{"formula": "Hf3Cu", "sg": "P4/mmm", "xc": "optPBE-vdW", "formation energy from the elements [eV atom⁻¹]": -0.1}
{"formula": "FrScSe2", "sg": "P6_3/mmc", "xc": "PET-MAD-S 1.6 (machine-learned potential)", "average volume per atom [Å^3/atom]": 30}
{"formula": "Rb5AuI4", "sg": "I4/mmm", "case": "+1.5% biaxial strain in the (001) plane, other dimensions held", "xc": "mBJ", "calculated E_gap [eV]": 3.5}
{"formula": "SrCuO2", "sg": "P4/mmm", "case": "on the lattice of CaCuO2", "xc": "r²SCAN+D3(BJ)", "D(E) averaged from about 0.2 eV below to about 0.2 eV above E_F [states/eV per atom]": 0.168, "avg. Fermi velocity v_F [10⁵ m/s]": 6.959, "largest atomic spin magnetic moment [μ_B]": 0.000}
{"formula": "Pt8NiPd", "sg": "P4/m", "case": "biaxial ε_∥ = +1.6%, (001) plane", "xc": "DFT (PBEsol)", "net spin moment [μ_B/atom]": 0.1}
{"formula": "Ca3Lu4O9", "sg": "R32", "xc": "DFT (r2SCAN)", "hole effective mass (harmonic mean over directions) [mₑ]": 1.123}
{"formula": "arsenopyrite-type FeAsTe", "case": "under uniaxial strain of -1% in the [010] direction", "xc": "DFT (r2SCAN)", "E_strained − E_unstrained [meV/atom]": 1.572, "uniaxial normal stress (compression negative) [GPa]": -2.851}
{"formula": "Sc2Ni2Si", "sg": "Immm", "case": "-2.25% biaxial strain in the (001) plane", "xc": "vdW-DF2", "D(E) averaged from about 0.2 eV below to about 0.2 eV above E_F [states/eV per atom]": 0.891, "E_strained − E_unstrained [meV/atom]": 11.73, "average in-plane stress (σ_xx + σ_yy)/2 (tensile > 0) [GPa]": -4.974}
{"formula": "tetragonal PbTiO3", "sg": "P4mm", "case": "+2% uniaxial strain along [100]", "xc": "GW (G₀W₀@PBEsol)", "calculated E_gap [eV]": 3.7}
{"formula": "monoclinic wolframite-type CuWO4", "sg": "P2/c", "case": "+1% biaxial strain in the (010) plane", "xc": "DFT (r2SCAN)", "remark": "not the ground state", "average volume per atom [Å^3/atom]": 11, "experimental value": "unstrained CuWO4 (P-1): volume = 11.02 Å³/atom (diffraction)"}
{"formula": "Mg3ZnTe4", "sg": "P-43m", "xc": "GLLB-SC", "calculated direct band gap [eV]": 3.176}
{"formula": "CaPdAl6", "sg": "P4/mmm", "xc": "MS-PBEl", "formation energy from the elements [eV atom⁻¹]": -0.4}
{"formula": "Sc5C3N", "sg": "P6_3mc", "xc": "SOGGA", "calculated E_gap [eV]": 0.0}
{"formula": "zinc zirconate", "sg": "R3c", "xc": "DFT (PBEsol)", "remark": "doubtful", "hole effective mass (harmonic mean over directions) [mₑ]": 2.855}
{"formula": "Ba2SeH2", "sg": "P-3m1", "xc": "HSE06+BSE", "BSE refractive index at 589 nm": 2.391}
{"formula": "TaGe2", "sg": "P6422", "case": "on the lattice of TaSi2", "xc": "DFT (r2SCAN)", "lowest zone-center optical phonon frequency (negative if imaginary) [cm-1]": 90.61}
{"formula": "ZrSnO4", "sg": "Cmmm", "xc": "DFT (r2SCAN)", "maximum phonon frequency at Γ (simulation cell) [cm-1]": 764.9}
{"formula": "PbTe3", "sg": "P4/mmm", "case": "in the SnTe3 lattice", "xc": "DFT (PBEsol)", "remark": "doubtful", "D(E) averaged from about 0.2 eV below to about 0.2 eV above E_F [states/eV per atom]": 0.452, "avg. Fermi velocity v_F [10⁵ m/s]": 10.07}
{"formula": "Mg2Cd4S5Se", "sg": "Pmm2", "xc": "hybrid DFT (HSE06)", "calculated E_gap [eV]": 1.5}
{"formula": "D022 TaPd3", "case": "biaxial ε_∥ = -1.5%, (001) plane", "xc": "EAM (force field)", "remark": "doubtful: it relaxed to a cell whose proportions differ from the given one's by over 8%", "E_strained − E_unstrained [meV/atom]": 4.892, "average in-plane stress (σ_xx + σ_yy)/2 (tensile > 0) [GPa]": -3.588}
{"formula": "Mg3ZnZr4Bi4", "sg": "I4mm", "xc": "optB86b-vdW", "D(E) averaged from about 0.4 eV below to about 0.4 eV above E_F [states/eV per atom]": 0.460}
{"formula": "Ba2AuSb", "sg": "Fm-3m", "case": "+3% biaxial strain in the (001) plane", "xc": "DFT (r2SCAN)", "D_calc [g/cm^3]": 6.668, "average nearest-neighbor distance [Å]": 3.635, "min. Ba–1NN distance [Å]": 3.635, "first-shell Ba bond distance (max.) [Å]": 3.635, "strain component in the direction normal to (001) [%]": -1.334}
{"formula": "Ga3BAsSb2P", "sg": "Pm", "xc": "PET-OMAD-S (machine-learned potential)", "lowest zone-center optical phonon frequency (negative if imaginary) [cm-1]": 49.56}
{"formula": "Hf4Ta4Se3S", "sg": "I4mm", "xc": "HSE06+D3(BJ)", "calculated E_gap [eV]": 0.0}
{"formula": "TaMoRu3Pt3", "sg": "P-6m2", "xc": "PET-OMAD-S (machine-learned potential)", "elastic constant C44 [GPa]": 129.4, "Poisson's ratio ν_H in the Hill approximation": 0.299, "aggregate compressional wave velocity V_P [km/s]": 5.324, "v_t (polycrystal) [km/s]": 2.851, "Debye temperature Θ_D from the average sound velocity [K]": 389.0}
{"formula": "Ti6AlSb2", "sg": "P-62m", "case": "in the Ti6SnSb2 lattice", "xc": "BLYP", "D(E) averaged from about 0.2 eV below to about 0.2 eV above E_F [states/eV per atom]": 0.521}
{"formula": "rock-salt ZrN", "sg": "Fm-3m", "case": "+1.5% uniaxial strain along [111]", "xc": "DFT (r2SCAN)", "electron-phonon resistivity at 300 K [μΩ-cm]": 15, "experimental value": "unstrained ZrN (NaCl type, Fm-3m): resistivity = 13.6 μΩ cm (298 K)"}
{"formula": "LuPd4In", "sg": "F-43m", "xc": "DFT (PBEsol)", "bulk modulus B_0 [GPa]": 149}
{"formula": "wurtzite indium antimonide", "case": "sheared by +3% between the [0001] and [1-100] axes", "xc": "DFT (PBEsol)", "lowest zone-center optical phonon frequency (negative if imaginary) [cm-1]": 27.85}
{"formula": "InGa2N2Sb", "sg": "Imm2", "xc": "BEEF-vdW", "average volume per atom [Å^3/atom]": 20}
{"formula": "PdIn", "sg": "Pm-3m", "xc": "M06-SX", "D(E) averaged from about 0.2 eV below to about 0.2 eV above E_F [states/eV per atom]": 0.230, "avg. Fermi velocity v_F [10⁵ m/s]": 15.68}
{"formula": "Pd4Zn2CdSn", "sg": "P4/mmm", "xc": "PET-OMAD-S (machine-learned potential)", "remark": "doubtful: it relaxed to a cell whose proportions differ from the given one's by over 8%", "G_VRH [GPa]": 17.74, "VRH Young's modulus [GPa]": 50.98, "elastic constant C11 [GPa]": 176.6, "elastic constant C12 [GPa]": 96.23, "elastic constant C13 [GPa]": 139.2, "elastic constant C33 [GPa]": 143.8}